First-principles data

| Formula | Symmetry | System | Functional | Remark | Result | experiment |
|---|---|---|---|---|---|---|
| Mg4SSeTe2 | P1 | - | DFT-PBEsol | - | D_calc 3.381 g cm⁻³; average nearest-neighbor distance ⟨d_NN⟩ 2.570 Å; a-axis lattice constant 8.208 Å; b 8.223 Å; lattice parameter c 8.670 Å | - |
| MoNb2S5Se | - | atomically thin sheet | DFT-PBE | doubtful | E_vac − E_CBM 5.77 eV | - |
| BaIn2 | P4/nmm | - | DFT-PBEsol | - | average volume per atom 33.2 Å³/atom | - |
| WMoO6 | - | sheet | DFT-PBE | doubtful | VBM depth below vacuum 8.76 eV | - |
| WVSn2S8 | C2/m | - | DFT-PBEsol | - | avg. NN distance at the W site (6 neighbors) 2.392 Å | - |
| rock-salt scandium mononitride | - | - | rSCAN | without LO-TO splitting | highest-frequency Γ mode without LO–TO splitting 319 cm⁻¹ | ScN (Fm-3m): highest zone-centre phonon = 340.7 cm⁻¹ (film, spectroscopic ellipsometry) |
| NiPt2RuGe4 | Pm, monoclinic | -4.5% [010] uniaxial strain | DFT-PBE | - | average volume per atom 15.8 Å³/atom | - |
| In2Zn2CdO6 | R3m, rhombohedral | (11-20) in-plane biaxial strain of +1.6% | SevenNet-l3i5 (machine-learned potential) | - | average volume per atom 14.2 Å³/atom | - |
| chromium diantimonide | Pnn2, orthorhombic | uniaxially strained by -3.6% along [010], zero transverse strain | DFT-PBE | - | net spin moment 0.00 μ_B/atom | unstrained CrSb2 (I4/mcm): saturation moment per atom = 0.4 μB (saturation moment) |
| Ga6PAs5 | P3m1, trigonal | - | GFN1-xTB (tight binding) | - | bulk elastic modulus 58 GPa | - |
| Ba2H3NO6 | P-62m, hexagonal | - | HSE06@PBE | - | calculated bandgap 4.71 eV | - |
| Hf2SrCaO6 | P4/mmm, tetragonal | at a pressure of 3 GPa | PET-OMat-S (machine-learned potential) | - | Hill shear modulus 93.32 GPa; Young's modulus (Voigt–Reuss–Hill average) 238.1 GPa; elastic modulus C11 370.1 GPa; elastic modulus C12 81.40 GPa; elastic modulus C13 79.37 GPa; elastic modulus C33 372.3 GPa | - |
| D022 Pd3Nb | - | - | DFT-PBE | - | DOS within ~0.2 eV of E_F 0.483 states/eV per atom; Fermi-surface average of v_F 4.493 10⁵ m/s | - |
| PtHfSi2 | Pmmm, orthorhombic | - | DFT-PBEsol | without LO-TO splitting | highest-frequency Γ mode without LO–TO splitting 336 cm⁻¹ | - |
| VTaTi2Si8 | C222, orthorhombic | - | LAK | doubtful: it includes the strain energy of another functional's geometry | formation energy per atom -0.38 eV/atom | - |
| AlCdAuSc | F-43m, cubic | - | PET-OMat-S (machine-learned potential) | - | formation energy per atom -0.39 eV/atom | - |
| GaAl2In2Sb5 | C2, monoclinic | - | PET-OMat-S (machine-learned potential) | - | Hill shear modulus 22.95 GPa; Young's modulus (Voigt–Reuss–Hill average) 58.35 GPa | - |
| PbMg | P4/mmm, tetragonal | (001) in-plane biaxial strain of +1.2% | DFT (LDA) | doubtful | strain energy per atom 2.266 meV per atom | - |
| NbSSe | - | atomically thin sheet | DFT-PBE | - | DOS within ~0.2 eV of E_F 0.932 states/eV per atom; average in-plane Young's modulus of the sheet 85.41 N/m | - |
| CuTlF4 | R-3m | - | vdW-DF-cx | - | DOS within ~0.2 eV of E_F 0.726 states/eV per atom; DOS spin polarization near E_F -80.21 %; largest single-site spin moment (m_max) 0.368 μB | - |
| PbSnSSe | P4/mmm | - | PET-OMat-S (machine-learned potential) | - | formation energy per atom -0.47 eV/atom | - |
| half-Heusler FeTaSb | - | - | DFT-PBEsol | without LO-TO splitting | highest-frequency Γ mode without LO–TO splitting 281 cm⁻¹ | - |
| Zn4MgSeTe4 | Imm2, orthorhombic | - | HSEsol | - | calculated bandgap 1.96 eV | - |
| nickel | - | - | DFT-PBEsol | doubtful | net spin moment 0.60 μ_B/atom | saturation moment per atom = 0.6 μB (bulk) |
| ScInSe3 | R-3c, rhombohedral | - | DFT-PBE | - | formation energy per atom -0.99 eV/atom | - |
| SnSiGe2 | P31m | - | DFT (r2SCAN) | - | calculated bandgap 0.00 eV | - |
| marcasite FeS2 | Pnnm | +3% biaxial strain in the (001) plane, other dimensions held | DFT-PBE | doubtful | hole eff. mass (directional harmonic avg.) 1.250 m0 | - |
| VLiF4 | I41md, tetragonal | (100) in-plane biaxial strain of +3.6% | DFT-PBE | - | largest single-site spin moment (m_max) 1.908 μB | - |
| In2SbCl | P-6m2 | - | rev-vdW-DF2 | - | calculated bandgap 0.00 eV | - |
| AlTa | Pm-3m, cubic | - | LAK | doubtful: it includes the strain energy of another functional's geometry | formation energy per atom 0.06 eV/atom | AlTa (phase not stated): formation enthalpy = -19.2 kcal/mol (298 K) |
| SnMn4P10 | R3m, rhombohedral | - | DFT-PBE | - | a-axis lattice constant 7.178 Å; lattice parameter c 18.43 Å | - |
| CoFeBaAs2 | I-4m2, tetragonal | ε_biax = +2.4% in the (100) plane, all other strains zero | DFT-PBE | - | calculated bandgap 0.00 eV | - |